First-principles data

When zircon-type erbium orthovanadate is calculated with AM05, the lattice constant a is 7.069 Å and the lattice constant c is 6.200 Å. Experimentally, it has a = 7.1, c = 6.28 Å (powder XRD).
When pyrophanite (manganese(II) titanate) (on the r2SCAN+U structure) is calculated with G0W0 from r²SCAN+U with spin-orbit coupling, the computed band gap is 3.52 eV.
We ran MS2 on Ni2Si (space group Pnma) and found that its lattice constant a is 4.919 Å, its lattice constant b is 3.691 Å and its lattice constant c is 7.007 Å. As measured, it has a = 7.061, b = 4.992, c = 3.741 Å (orthorhombic Co2Si-type, 300 K, Pbnm setting, powder x-ray diffraction, on the paper's own axes).
We ran rev-vdW-DF2 on cubanite (CuFe₂S₃) and found that its spin moment of Fe is 2.60 μB. In the lab, it shows an ordered moment of 3.2 μB (orthorhombic cubanite, single crystal, for Fe, neutron diffraction).
We ran DFT (r2SCAN) on CdSiP2 (space group I-42d) and found that its lattice constant a is 5.692 Å and its lattice constant c is 10.479 Å. As measured, it has a = 5.678, c = 10.423 Å (tetragonal).
We ran revPBE+D3 on AuIn₂ (space group Fm3̄m) and found that its longitudinal speed of sound is 3.02 km/s, its transverse speed of sound is 1.42 km/s and its Debye temperature is 166 K. In the lab, it shows a Debye temperature of 187 K.
We ran LAK on type-I clathrate K₄Si₂₃ and found that its longitudinal speed of sound is 8.21 km/s, its transverse speed of sound is 5.04 km/s and its Debye temperature is 607 K. When it is measured, the Debye temperature is 577 K (type-I clathrate).
When uranium tetraboride (UB₄) (space group P4/mbm) is calculated with revPBE+D3, the spin moment of U is 0.00 μB.
When forsterite (magnesium orthosilicate) is calculated with DFT (r2SCAN), the lattice constant a is 10.164 Å, the lattice constant b is 5.963 Å and the lattice constant c is 4.746 Å. Experiment gives it a = 10.213, b = 5.985, c = 4.752 Å (295 K, diffraction, on the paper's own axes).
When hexagonal Laves phase LaOs₂ is calculated with DFT (r2SCAN), the energy of formation is -0.07 eV/atom.
We ran PBE+U on Na2MoO4 (space group Fd-3m) and found that its lattice constant a is 9.222 Å. When it is measured, a = 9.109 Å (298 K, time-of-flight neutron powder diffraction).
We ran AM05 on CdCuO₆Se₂ (space group P2₁/c) and found that its volume is 15.4 Å³/atom. As measured, it has a volume of 14.13 Å³/atom (293 K, diffraction).